formula, space group, system, method, volume [Å³ per atom], observed
2H-silicon carbide, P6_3mc, -0.75% biaxial strain parallel to (0001), DFT-PBE, 10.4, unstrained SiC (P63mc): volume = 10.34 Å³/atom (diffraction)
Ge2Si, I4/mmm, -, DFT (LDA), 17.2, -
Sn2ZrBa3O9, P-3m1, -, DFT-PBE, 14.7, -
GeSi2, P-3m1, -, DFT-PBE, 21.5, -
W2MoReSe8, P3m1, -, PBE+D3(BJ), 19.6, -
Ta2SrBaO6, Fm-3m, -, DFT-PBEsol, 13.3, -
perovskite lanthanum scandate, -, under uniaxial strain of +1.5% in the [100] direction, DFT-r2SCAN, 13.4, unstrained LaScO3 (Pnma): volume = 13.31 Å³/atom (diffraction)
GaInCu2O4, P-3m1, under uniaxial strain of +0.5% in the [0001] direction, MACE-MPA-0+D3(BJ) (machine-learned potential), 12.7, -